| Compound | Symmetry | System | experimental value | Theory | Result |
|---|---|---|---|---|---|
| In3AlAs2Bi2 | P3m1 | on the lattice of In3AlAs2Sb2 | - | PBEsol | average DOS within approximately ±0.2 eV of the Fermi level 0.150 states/eV per atom |
| rock-salt ZrN | Fm-3m | -0.8% biaxial strain in the (110) plane | ZrN (Fm-3m): plasma energy = 7.35 eV (film, 295 K, Drude-Lorentz fit to published optical spectra) | PBEsol | average DOS within approximately ±0.2 eV of the Fermi level 0.321 states/eV per atom; average band velocity magnitude at E_F 10.38 10⁵ m/s; isotropically averaged Drude plasma energy 8.955 eV; directionally averaged resistivity–mean free path product 6.561 10⁻¹⁶ Ω m²; strain energy per atom 2.259 meV atom⁻¹; mean in-plane stress (negative in compression) -4.046 GPa |
| VMo | Cmmm | on the lattice of VAl | - | vdW-DF-cx | average DOS within approximately ±0.2 eV of the Fermi level 0.976 states/eV per atom; average band velocity magnitude at E_F 4.861 10⁵ m/s |
| Zr2Se | P63/mmc | +0.5% biaxial strain in the (11-20) plane | - | r2SCAN | average DOS within approximately ±0.2 eV of the Fermi level 0.514 states/eV per atom; strain energy per atom 0.765 meV atom⁻¹; mean in-plane stress (negative in compression) 1.032 GPa |